First-principles data

compound	space group	system	theory	remark	result	measured
SmBS$_{3}$(110) slab	#33	-	r2SCAN meta-GGA	-	surface energy γ 0.55 J/m^2	-
NaHf$_{4}$Ta$_{5}$C$_{8}$Sb$_{2}$	#166	-	r2SCAN meta-GGA	-	G-modulus 94 GPa; modulus of elasticity in tension 239 GPa	-
LiTiW$_{3}$Si$_{8}$N$_{16}$	#160	-	r2SCAN meta-GGA	-	mass density 5.62 g/cm³; cohesive energy E$_{c}$ 6.11 eV/atom; DOS at the Fermi level 0.142 per eV per atom	-
AgIn$_{23}$Sb$_{8}$S$_{48}$(100) slab	#6	-	r2SCAN meta-GGA	may be polar	surface energy γ 0.24 J/m^2	-
W3SeF16	P-1	-	r2SCAN+rVV10	-	cell volume per atom 14.9 Å³/atom	-
BeSnF$_{4}$	#146	scheme: MBD-FI, parts: layers	HSE06+TS (on r2SCAN+rVV10's structures)	-	interlayer binding energy at the HSE06+TS level 75.4 meV/Å²	-
FePd13	C2/m	-	r2SCAN meta-GGA	-	magnetization M 0.57 μB/atom	-
NaSr4Y(BO3)4	P2/m	-	an estimate of Ce³⁺'s light (r2SCAN+U ΔSCF and a learned potential's force constants, scaled to measurement)	-	predicted energy of the 5d–4f luminescence of Ce³⁺ 2.27 eV	-
RbCa2Mo2O8(OH)·H2O	Cm	-	HSE06 hybrid DFT	-	theoretical bandgap energy 6.03 eV	-
Ca$_{3}$Sn$_{2}$O$_{7}$	#36	-	r2SCAN+rVV10	-	theoretical bandgap energy 3.54 eV	-
Sc$_{6}$WN$_{8}$	#225	-	r2SCAN meta-GGA	-	magnetization M 0.00 μB/atom	-
Co$_{3}$Pt(100) slab	#11	slab: large	RPBE	-	DFT-RPBE adsorption energy E$_{ads}$ of O -0.34 eV	-
SrPdO3	P63cm	-	r2SCAN+rVV10	-	enthalpy of formation -1.69 eV/atom	-
Ga$_{3}$BSe$_{6}$	#157	-	HSE06 hybrid DFT	-	theoretical min. direct gap 1.23 eV	-
TiVCoHg	#129	-	r2SCAN meta-GGA	-	magnetization M 0.40 μB/atom	-
BaSr$_{2}$CuSbTe$_{2}$	#194	-	DD-r2SCANH with spin-orbit coupling	-	smallest vertical gap relative to the band gap E$_{g}$, both from DD-r2SCANH 0.75 eV	-
KSc$_{21}$B$_{24}$Sb$_{6}$N$_{6}$	#189	-	r2SCAN meta-GGA	-	mass density 4.31 g/cm³; energy relative to competing phases 66 meV/atom; cohesive energy E$_{c}$ 5.88 eV/atom; DOS at the Fermi level 0.24 per eV per atom	-
Cs2La6Ge5Se7	P1	-	r2SCAN meta-GGA	-	bulk modulus B$_{0}$ 33 GPa	-
BaTaO3	Pm-3m	(310) surface	r2SCAN meta-GGA	-	surface energy γ 1.25 J/m^2	-
AlMo$_{3}$Si$_{2}$(NH)$_{2}$(OH)N$_{6}$	#8	scheme: MBD-FI, parts: layers	HSE06+MBD-FI (on r2SCAN+D4's structures)	-	exfoliation energy at the HSE06+MBD-FI level 98.8 meV/Å²	-
BiScO3	I4/m	-	r2SCAN meta-GGA	-	magnetization M 0.00 μB/atom	-
LaTiN$_{2}$(102) slab	#59	-	r2SCAN meta-GGA	-	surface energy γ 1.37 J/m^2	-
CuHgBeInTe$_{4}$	#82	-	HSE06 hybrid DFT	-	theoretical bandgap energy 1.16 eV	-
Ca2TiO4	P21/c	-	HSE06 hybrid DFT	-	theoretical min. direct gap 6.01 eV	-
Ra$_{3}$H	#182	-	r2SCAN meta-GGA	-	maximum atomic magnetic moment μ$_{max}$ 0.05 μ_B; magnetisation μ$_{0M}$ 0.05 T; magnitude of the spin polarization at the Fermi level 0.00 %	-
Ba2LuSi2O2Se4F3	P4/mmm	-	r2SCAN meta-GGA	-	enthalpy of formation -2.52 eV/atom	-
Lu3Ga5O12	Ia-3d	-	HSE06 hybrid DFT	-	theoretical min. direct gap 5.21 eV; theoretical E$_{gap}$ with SO coupling 5.19 eV	optical gap 5.53 eV (295 K, absorption onset)
W2TeSe2S	P3m1	(11-20) surface	r2SCAN+rVV10	-	surface energy γ 1.55 J/m^2	-
V$_{2}$Re(211) slab	#139	-	r2SCAN meta-GGA	-	surface energy γ 3.68 J/m^2	-
TaVO$_{4}$	#13	-	r2SCAN+rVV10	-	bulk modulus B$_{0}$ 225 GPa	-
zeta-V$_{2}$O$_{5}$	#12	-	r2SCAN+D4	-	cell volume per atom 12.4 Å³/atom	V2O5 (Pmmn): volume 12.91 Å³/atom (diffraction)
Co3PdPt2	P63/mcm	-	r2SCAN meta-GGA	-	mass density 13.96 g/cm³; energy relative to competing phases 119 meV/atom; cohesive energy E$_{c}$ 4.94 eV/atom; DOS at the Fermi level 0.93 per eV per atom	-